DFT results

With PBEsol+SOC, we obtain for Rh8CoNi (P2/m) a total magnetic moment per atom of 0.3 μ_B/atom. With DFT-HSE06, we obtain for a (010) slab of Hf3Rh2PdGaAl2 (Amm2) (18.6 Å thin film) a work function φ of 4.2 eV. With DFT-HSE06, we obtain for the Au_Cu defect in Ti4CuGaN2 (P-6m2) (1 of 4 replaced) a density of electronic states g(E) within roughly 0.4 eV on either side of the Fermi level of 0.347 states/eV per atom. Calculations on a (0001) slab of NbNi3 (R-3m) (12.8 Å thin film) with HSE12 yield a work function φ of 5.0 eV. Calculations on the (110) surface of MnRhNiGa (F-43m) (4.2 Å film) with DFT-r2SCAN yield a density of electronic states g(E) within roughly 0.2 eV on either side of the Fermi level of 0.511 states/eV per atom, a degree of spin polarisation around E_F of -12.55 % and a max. atomic spin moment m_s of 4.163 μ_B. Calculations on Mg4La2PtCu (Amm2) with DFT-r2SCAN yield a density of electronic states g(E) within roughly 0.2 eV on either side of the Fermi level of 0.510 states/eV per atom. With DFT-r2SCAN, we obtain for YSc2CBi (P2/m) a density of electronic states g(E) within roughly 0.4 eV on either side of the Fermi level of 0.723 states/eV per atom. Calculations on a (100) slab of Mg3MnO4 (I4/mmm) (4.3 Å thin film) with HSE12 (remark: not the ground state; doubtful: this k-mesh is coarse for a metal) yield an E_vac − E_VBM of 4.2 eV. Calculations on the In_Al defect in AgZn2AlTe4 (I-42m) (1 of 4 replaced) with vdW-DF-cx yield a calculated widest band gap in the vicinity of the Fermi level of 1.055 eV and a calculated HOMO-LUMO gap of 1.055 eV. With DD-RSH-CAM, we obtain for the Sb_Ti defect in vacancy-ordered double perovskite rubidium hexabromotitanate(IV) (1 of 4 replaced) a calculated HOMO-LUMO gap of 1.766 eV, a net spin magnetic moment per cell of 1 μ_B and a max. atomic spin moment m_s of 0.214 μ_B. With DFT-HSE06, we obtain for AuCu (I4_1/amd) a density of electronic states g(E) within roughly 0.2 eV on either side of the Fermi level of 0.234 states/eV per atom and a Fermi velocity averaged over the Fermi surface of 13.53 10⁵ m/s. With HSE06+D3(BJ), we obtain for the V_Te (q = 0) defect (site 3 of 5) in Bi3SbSTe5 (Cm) (cell size N_atoms = 30) a calculated widest band gap in the vicinity of the Fermi level of 0.364 eV and a calculated HOMO-LUMO gap of 0.307 eV. With optB86b-vdW, we obtain for the (101) surface of Sc4ZrAg (P4/mmm) (9.3 Å film) a work function φ of 3.4 eV. With r2SCAN+SOC, we obtain for I substituting for S (site 2 of 6) in NbW3S6Te2 (P3m1) (1 in 18) a density of electronic states g(E) within roughly 0.4 eV on either side of the Fermi level of 0.224 states/eV per atom. Calculations on a (100) slab of lithia (Li2O) (P4_2/mnm) (10.7 Å thin film) with DFT (LDA) yield a calculated band gap E_g of 2.2 eV. Experiment gives bulk Li2O (Fm-3m) an optical gap of 6.6 eV (optical absorption). Calculations on a substitutional vanadium impurity at the silicon site in sillimanite (Al2SiO5) (Pnma) (1 of 4 replaced) with DFT-PBEsol yield a net spin magnetic moment per cell of 1 μ_B and a max. atomic spin moment m_s of 0.720 μ_B. With DFT-HSE06, we obtain for the (11-20) surface of PtNi2Cu3 (P3m1) (3.9 Å film) a calculated band gap E_g of 0.0 eV. Calculations on the V_Ge (q = 0) defect (site 3 of 3) in CaRhGe2 (C2/m) (vs. pure elements, 32 atoms/cell) with PET-OMAD-S (machine-learned potential) yield a defect formation enthalpy ΔH_f of 2.0 eV. Calculations on a (10-10) slab of CoPt2Ni3 (P-3m1) (9.1 Å thin film) with HSE12s yield a calculated band gap E_g of 0.0 eV. With DFT-HSE06, we obtain for the Ge_As defect in monazite-type lanthanum orthoarsenate (P2_1/c) (1 of 4 replaced) a lattice parameter a of 6.850 angstrom, a lattice constant b of 7.207 angstrom, a length of lattice vector c of 8.543 angstrom, an average distance from the impurity site to the 4 nearest atoms of 1.757 angstrom and a relative change in mean atomic volume of 1.320 %. With DFT-r2SCAN, we obtain for a (100) slab of TaIrO4 (C2/m) (17.8 Å thin film) a calculated smallest valence-to-conduction band gap at the same k-point of 1.127 eV. Calculations on germanium(II) iodide (GeI2) (P6_3mc) with B3PW91 yield a calculated widest band gap in the vicinity of the Fermi level of 2.979 eV and a calculated HOMO-LUMO gap of 2.979 eV. Experimentally, GeI2 (P-3m1) has a band gap of 2.59 eV (optical measurement). With DFT-PBEsol, we obtain for a (100) slab of RhNi4 (I4/m) (8.4 Å thin film) a work function φ of 4.9 eV. Calculations on a 2D form of Ti3VTe8 (R-3m) (2 layers thick) with HSE06+D3(BJ) yield a density of electronic states g(E) within roughly 0.2 eV on either side of the Fermi level of 0.180 states/eV per atom.